Q: What does r2SCAN+SOC give for TiRu4Al3 (I4/mmm)?
A: The density of states N(E) averaged over approximately EF ± 0.2 eV is 0.715 states/eV per atom.

Task: estimate the AM05 result for MgBeSe2 (P-4m2) (remark: doubtful: it includes the strain energy of another functional's geometry).
Answer: mixing energy relative to MgSe and BeSe in the F-43m structure 74.31 meV per atom

Q: What does MACE-MPA-0 (machine-learned potential) give for Sr2NbO4 (I4/mmm)?
A: The wavenumber of the lowest-lying optical phonon at the Brillouin zone centre (negative if imaginary) is 62.21 1/cm.

Task: estimate the PBEsol result for Y5ScN6 (#12) (remark: without LO-TO splitting).
Answer: ω_max(Γ) 574 1/cm

In the lab, unstrained Mn3Ge (Pm-3m) shows an ordered moment of 0.87 μB (powder, for Mn, saturation magnetisation per Mn).
Task: estimate the HSE06 result for L12 Mn3Ge (Pm-3m) (+2% biaxial strain in the (001) plane, other dimensions held).
Answer: density of states N(E) averaged over approximately EF ± 0.2 eV 0.559 states/eV per atom, spin polarization P close to the Fermi level -51.35 % and highest spin magnetic moment among all atomic sites 4.392 μ_B

Q: What does BEEF-vdW give for Mn2FeIn (P4/mmm) (remark: doubtful: it relaxed to a cell whose proportions differ from the given one's by over 8%)?
A: The heat of formation is 0.2 eV per atom.

Task: estimate the HSE06 result for Ge5C (P3m1).
Answer: density of states N(E) averaged over approximately EF ± 0.2 eV 0.071 states/eV per atom

Task: estimate the MACE-MPA-0 (machine-learned potential) result for Pb4SeS2Te (#65).
Answer: Debye temperature ΘD from the average sound velocity 181.6 K

Q: What does r2SCAN give for Pb5SSe2Te2 (#160) (remark: without LO-TO splitting)?
A: The ω_max(Γ) is 196 1/cm.

Q: What does HSE06 give for CdHgZn2Te4 (#8) (+2% uniaxial strain along [100], other dimensions held) (remark: without LO-TO splitting)?
A: The ω_max(Γ) is 166 1/cm.

Q: What does PBEsol give for MgSc2In (#123)?
A: The Debye temperature ΘD from the average sound velocity is 351.7 K.

When BaSnO3 (Pm-3m) is measured, the volume is 13.87 Å³/atom (diffraction).
Q: What does r2SCAN give for cubic barium metastannate?
A: The volume is 14 Å³/atom.

Q: What does r2SCAN give for TaSi3C4 (#160)?
A: The wavenumber of the lowest-lying optical phonon at the Brillouin zone centre (negative if imaginary) is 54.59 1/cm.

Task: estimate the PET-OMat-S (machine-learned potential) result for BeCuAgSnTe4 (#82).
Answer: heat of formation -0.2 eV per atom

Task: estimate the PET-OMAD-S (machine-learned potential) result for Al5P3Sb2 (#160).
Answer: B0 67 GPa

Task: estimate the HISS result for Na2MoBr6 (#148) (-1.5% uniaxial strain along [11-20]).
Answer: magnetic moment 0.2 μB/atom